First-principles data

With PET-OMAD-S (machine-learned potential), we obtain for rhombohedral Ge5SSe3Te (R3m) ((0001) plane strained biaxially by -0.5%) an atomic volume of 22.2 Å³ per atom.
With PET-MAD-S 1.6 (machine-learned potential), we obtain for GaAlBi2 (I-42d) an atomic volume of 32.3 Å³ per atom.
With r2SCAN+SOC, we obtain for Ti2AlC MAX phase (P63/mmc) a mean density of states in a window of roughly ±0.2 eV centred on E_F of 0.320 states/eV per atom.
With DD-r2SCANH, we obtain for Li2YLuS4 (I-4m2) a calculated bandgap energy of 3.50 eV.
Calculations on ilmenite-type sodium manganese trichloride ((11-20) plane strained biaxially by +3%) with DFT (LDA) yield a highest spin magnetic moment among all atomic sites of 4.612 μ_B.
Calculations on NiAgC4N4 (Cmcm) with r2SCAN+D3(BJ) yield a formation energy from the elements of 0.49 eV/atom.
Calculations on monoclinic Pd2CuZn (C2/m) with PET-OMat-S (machine-learned potential) yield an atomic volume of 14.2 Å³ per atom.
Calculations on tetragonal K4OBrI (I4mm) with TASK yield a conduction-band effective mass of 0.47 m₀.
Calculations on tetragonal MgHgSn2P4 (I-4) with vdW-DF3-opt1 yield an atomic volume of 25.3 Å³ per atom.
Measurements on Mn2CoGa (F-43m) find a saturation moment per atom of 0.5125 μB (polycrystal, 5 K, SQUID VSM magnetisation). With hybrid DFT (HSE06), we obtain for cubic Mn2CoGa (F-43m) a magnetization M of 2.51 μB per atom.
Calculations on triclinic CsAlC2S3O3 (P1) with hybrid DFT (HSE06) yield an ω_max(Γ) of the simulation cell of 1491 cm^-1.
Calculations on BeHg3TeS3 (R3m) (-2.4% uniaxial strain along [1-100], other dimensions held) with DFT (r2SCAN) yield a calculated minimum vertical band gap of 0.795 eV.